First-principles data

Formula, Space group, System, Method, Remark, Result, experiment
cubic perovskite MgTiO3, -, -, rigid-ion Morse (force field), without LO-TO splitting, maximum zone-center phonon frequency (no LO-TO splitting) 788 cm^-1, "MgTiO3 (R-3): highest zone-centre phonon 714 cm⁻¹ (powder, 293 K, Raman spectroscopy)"
hexagonal TiCu, "P-6m2, No. 187", -, vdW-DF-cx, without LO-TO splitting, maximum zone-center phonon frequency (no LO-TO splitting) 266 cm^-1, -
hexagonal Ge3Si, "P63mc, No. 186", -, PBE0, -, computed lowest direct band-gap energy E_dir 1.599 eV, -
trigonal Ca3SiS, "P3m1, No. 156", -, revPBE, -, mean atomic volume 30.9 Å³/atom, -
trigonal Mg3CdZn2O6, "P3m1, No. 156", -, GGA-PBE, -, elastic tensor component C13 85.08 GPa; elastic tensor component C33 167.5 GPa; elastic tensor component C44 32.67 GPa, -
cubic GaAs, -, (110) plane strained biaxially by -1%, GGA-PBEsol, -, electron effective mass m* 0.03 m₀, unstrained GaAs (F-43m): electron mass 0.067 m_e (bulk)
monoclinic In2GaAlO6, "Cm, No. 8", -, r²SCAN, -, lattice parameter a 12.14 angstrom; b-axis length 3.123 angstrom; unit-cell parameter c 6.406 angstrom; calculated density 6.017 g/cm³; average nearest-neighbour interatomic distance 1.936 angstrom; conventional unit-cell parameter β 106.3 degrees, -
monoclinic MnSbSe2I, "C2/m, No. 12", (001) plane strained biaxially by +4.5%, MACE-MPA-0 (machine-learned potential), -, energy relative to the unstrained structure 16.16 meV per atom; mean in-plane stress σ∥ (positive = tensile) 1.848 GPa, -
Mg2Cu, Fddd, -, r²SCAN, -, lattice parameter a 5.203 angstrom; b-axis length 8.949 angstrom; unit-cell parameter c 18.21 angstrom; calculated density 3.514 g/cm³; average nearest-neighbour interatomic distance 2.659 angstrom; shortest Mg–neighbor distance in the first coordination shell 2.687 angstrom, "a = 5.284, b = 9.07, c = 18.25 Å (diffraction, on the paper's own axes)"
trigonal ScInAl2N4, "P3m1, No. 156", pressurized to 3 GPa, HSE03, -, computed lowest direct band-gap energy E_dir 2.548 eV, -
Ni2In3Al, Cmmm, on the lattice of Pt2In3Al, GGA-PBEsol, -, average nearest-neighbour interatomic distance 2.615 angstrom; mean Ni-site bond distance (CN = 8) 2.713 angstrom, -
Cs4RhCuC4, P-3m1, +1.5% biaxial strain in the (11-20) plane, GGA-PBEsol, -, out-of-plane strain normal to (11-20) -1.071 %, -